DFT results

LaHO2 in P2_1/m | r2SCAN | lattice constant a 4.443 Å | lattice constant b 3.935 Å | lattice constant c 6.413 Å | density 5.335 g/cm³ | mean distance to the nearest neighbour 1.684 Å | β of the conventional cell 107.3 °; vs observed: density 5.36 g/cm³ (monoclinic)
PtCoFe2 in Pmm2, -0.8% biaxial strain in the (001) plane | PBE+rVV10L | net moment 1.94 μB/atom
Si2CGe in P3m1 | PBEsol | volume 15.1 Å³/atom
ordered CdS0.25Se0.75 in P3m1 | PBE0@PBE | theoretical smallest direct gap 2.183 eV
PtFe2Os in P4/mmm | PBE | net moment 0.00 μB/atom
RuPbO4 in Cmmm, at 4 GPa | PBE | lattice constant a 6.799 Å | lattice constant b 6.813 Å | lattice constant c 3.270 Å | density 8.162 g/cm³ | mean distance to the nearest neighbour 2.013 Å | shortest distance from Pb to its first shell of neighbours 2.181 Å
W2MoS5Se, sheet, +0.5% uniaxial strain along a shortest lattice vector | PBEsol | lattice constant a 5.507 Å | lattice constant b 9.483 Å | mean distance to the nearest neighbour 2.408 Å | height between the outermost atoms 3.282 Å | shortest distance from S to its first shell of neighbours 2.392 Å | longest distance from S to its first shell of neighbours 2.403 Å
FeSi-type RuSi in P2_13 | r2SCAN | volume 13.0 Å³/atom
Rb2PdTe2 in Immm, +1.5% biaxial strain in the (001) plane | HSE06@PBE | theoretical band gap 0.92 eV
TiN | LDA | elastic constant C44 176.0 GPa | Poisson's ratio (Hill average) 0.232 | longitudinal speed of sound in a polycrystal 10.38 km/s | transverse speed of sound in a polycrystal 6.134 km/s | elastic Debye temperature 968.1 K; vs observed: C44 163 GPa (cubic), Poisson's ratio 0.19 (cubic), longitudinal speed of sound 9.4 km/s (Brillouin scattering), transverse speed of sound 5.72 km/s (Brillouin scattering), Debye temperature 650 K
Hf5CN4 in R-3m | PBEsol | energy of formation -1.81 eV/atom
stishovite (SiO2) in P4_2/mnm | SCAN | theoretical band gap 6.23 eV; vs observed: optical gap 8.75 eV (single crystal, 290 K, optical absorption threshold)